Within DFT-PBEsol, CoCu intermetallic (P-6m2) is found to have a volume per atom of 10.9 Å^3/atom.

Fe2CoPd intermetallic (P4/mmm) was studied in DFT-PBEsol (remark: without LO-TO splitting), where its maximum zone-center phonon frequency (no LO-TO splitting) equals 264 cm-1.

the potassium lanthanum titanium oxide KLaTi2O6 (Amm2) was studied in MACE-MPA-0+D3(BJ) (machine-learned potential) (remark: doubtful), where its volume per atom equals 12.0 Å^3/atom.

wurtzite magnesium telluride ((0001) plane strained biaxially by +0.75%) was studied in optB88-vdW, where its electron band mass equals 0.17 m0.

A freestanding sheet of Ta3Se4S2 (lattice parameters set to Pt3Se4S2 values) was studied in DFT-PBEsol, where its work function φ equals 5.27 eV.

ordered Ba0.5Sr0.5HfO3 (Imm2) (lattice parameters set to BaSrTi2O6 values) was studied in DFT-PBEsol, where its average nearest-neighbor distance equals 2.084 Å and its Hf-site bond length averaged over the 6 nearest neighbours equals 2.001 Å.

the silver lead tin sulfide Ag2PbSnS4 (C2/m) (-1.6% [100] uniaxial strain) was studied in PET-MAD-S 1.6 (machine-learned potential), where its volume per atom equals 21.2 Å^3/atom.

ordered Cd0.25Zn0.75Se0.5Te0.5 (P-4m2) (lattice parameters set to CdZn3S2Te2 values) was studied in DFT-PBE, where its average nearest-neighbor distance equals 2.535 Å and its Se-site bond length averaged over the 4 nearest neighbours equals 2.469 Å.

ordered Na0.5Li0.5Ta0.5Nb0.5O3 (R3) was studied in PBE0@PBE, where its calculated minimum direct band gap equals 5.858 eV.

Within DFT-PBE, ordered BeSe0.5S0.5 (P-4m2) is found to have a formation energy of -0.91 eV per atom.

the niobium iron carbide Nb2Fe21C6 (Fm-3m) was studied in DFT-PBE, where its total magnetic moment per atom equals 1.25 Bohr magnetons per atom.

Within DFT (LDA), Mo9PtRuCu intermetallic (P4mm) (remark: doubtful: it includes the strain energy of another functional's geometry) is found to have a formation energy of 0.10 eV per atom.

the magnesium indium vanadium oxide Mg2InVO6 (Cc) ((001) plane strained biaxially by +3%) was studied in DFT-r2SCAN, where its volume per atom equals 12.2 Å^3/atom.

Within DFT-PBE, CuPt-type In0.5Ga0.5As ((0001) plane strained biaxially by +2.4%) is found to have a lattice strain Δd/d0 of the (0001) planes of -1.183 %.

lithium aluminum selenide (R3m) was studied in LAK, where its volume per atom equals 23.6 Å^3/atom.

In experiments on Mo (Im-3m), the volume is 15.58 Å³/atom (diffraction). Within DFT-PBE, face-centered cubic molybdenum is found to have a volume per atom of 16.0 Å^3/atom.

Within PET-OMat-S (machine-learned potential), ordered Mg0.25Cd0.75Te (Cc) is found to have an energy relative to the ordered Pm structure of -0.040 meV per atom.

Ga3PSb2 (Imm2) (lattice parameters set to Ga3PAs2 values) was studied in PET-MAD-S 1.6 (machine-learned potential), where its modulus of rigidity (Hill average) equals 37.03 GPa and its VRH Young's modulus equals 100.5 GPa.

the indium aluminum oxide InAlO3 (R3c) (+1% (10-10) biaxial strain, out-of-plane dimension fixed) was studied in HSE06@PBE, where its calculated band-gap energy equals 3.70 eV.

LiBr (Fm-3m) (on the lattice of LiCl) was studied in GLLB-SC, where its directionally averaged hole effective mass (harmonic mean) equals 0.799 m0.

Within DFT (LDA), wurtzite Si0.5Ge0.5 (+3% (0001) biaxial strain, out-of-plane dimension fixed) is found to have an E_strain of 23.80 meV per atom and a mean in-plane stress (negative in compression) of 5.610 GPa.

Within DFT (LDA), Mg2EuCu9 (P63/mmc) is found to have a volume per atom of 13.8 Å^3/atom.

Experiment gives HGaO2 (Pnma) a formation enthalpy of -705.1 kJ/mol (powder, from solubility measurements and heat-capacity entropy). Within DFT-PBEsol, β-HGaO2 (Pmn21) is found to have a formation energy of -1.65 eV per atom.

Within GW (G₀W₀@PBE), rock-salt magnesium sulfide (+3% (001) biaxial strain, out-of-plane dimension fixed) is found to have a calculated minimum direct band gap of 4.514 eV.

In5Al3N8 (C2/m) (+0.5% biaxial strain in the (010) plane) was studied in HSE06@PBE, where its calculated band-gap energy equals 2.11 eV.

Within DFT-PBE, the tantalum titanium vanadium carbide Ta2TiVC4 (C2/m) is found to have a density of states within about 0.2 eV of the Fermi energy of 0.425 states/eV per atom.

Within DFT-PBEsol, orthorhombic nickel germanide (Pnma) (remark: doubtful: it includes the strain energy of another functional's geometry) is found to have a formation energy of -0.37 eV per atom.

the magnesium zinc oxide Mg5Zn2O7 (C2/m) ((100) plane strained biaxially by -1.5%) was studied in MACE-MPA-0+D3(BJ) (machine-learned potential), where its volume per atom equals 9.3 Å^3/atom.

Within PET-OMat-S (machine-learned potential), ordered Zr0.5Ti0.5Si (Pmn21) ((010) plane strained biaxially by -1%) is found to have a volume per atom of 16.2 Å^3/atom.

the lanthanum yttrium selenide LaYSe3 (P3m1) was studied in MACE-MPA-0 (machine-learned potential), where its K0 equals 53 GPa.

Within DFT-r2SCAN, the barium titanium niobium selenide Ba2TiNbSe6 (P-3m1) (remark: doubtful: it includes the strain energy of another functional's geometry) is found to have a formation energy of -1.63 eV per atom.

Within DFT-PBEsol, ordered Mg0.6Zn0.4O (R-3m) (-1.5% [0001] uniaxial strain) is found to have an E_strain of 1.883 meV per atom and a σ_uniaxial (tensile > 0) of -4.242 GPa.